Calculated properties

Au2Pd [#63], (001) slab, 8.2 Å slab by PET-OMat-S (machine-learned potential) → surface energy 1.12 J/m2
B1 CsI by PET-OMat-S (machine-learned potential) → volume 60.7 Å³/atom [experiment: CsI (Pm-3m): volume = 47.62 Å³/atom (diffraction)]
RhIr3 [#139], (100) slab, 7.6 Å slab by PBE → work function 5.46 eV
WGeSi [#12], (100) slab, 8.3 Å slab by PBEsol → work function 4.52 eV
ordered W0.25Mo0.75N [#164] by r2SCAN → density of states within about 0.4 eV of the Fermi level 0.375 states/eV per atom
IrPtGeSi [Pmn21] by MACE-MPA-0 (machine-learned potential) → lowest optical phonon at the zone centre (negative if imaginary) 55.59 cm⁻¹
brucite MgH2O2 [P-3m1], sheet, 1 layer by HSE06@PBE → calculated band gap 4.98 eV
ordered CdTe0.75Se0.25 [#160], neutral missing tellurium atom (v_{Te}), (111) biaxial strain ε = -3%, 32-atom cell, relative to the pure elements by SevenNet-l3i5 (machine-learned potential) → formation energy 1.17 eV
InGaSeTe [R3m], sheet, 1 layer by r2SCAN+D3(BJ) → formation energy -0.48 eV/atom
Sn2RbAsBr2 [#187] by HSE06 → calculated gap between filled and empty levels 0.072 eV
Ge4H, 2D sheet by PBE (remark: doubtful: the gap is so narrow that the bands may be crossed or inverted) → calculated band gap 0.10 eV
LuCoTeSe [P3m1], (11-20) surface, 7.5 Å film by LDA → surface energy 1.05 J/m2
Al2GaScO6 [#146], neutral missing scandium atom (v_{Sc}), 40-atom host supercell by PBEsol → calculated widest gap near the Fermi level 4.034 eV, calculated gap between filled and empty levels 0.000 eV
rock-salt BaSe [#225], (110) slab, 4.7 Å slab by PBE → surface energy 0.47 J/m2
Zn2NCl [#156] by PET-OMAD-S+D3(BJ) (machine-learned potential) → shear modulus (Hill average) 15.16 GPa, Young's modulus (Hill average) 41.82 GPa, elastic constant C11 138.3 GPa, elastic constant C12 83.24 GPa, elastic constant C13 18.58 GPa, elastic constant C33 68.35 GPa
TiOBr [Pmmn], sheet, 2 layers by r2SCAN+D3(BJ) → density of states within about 0.2 eV of the Fermi level 0.515 states/eV per atom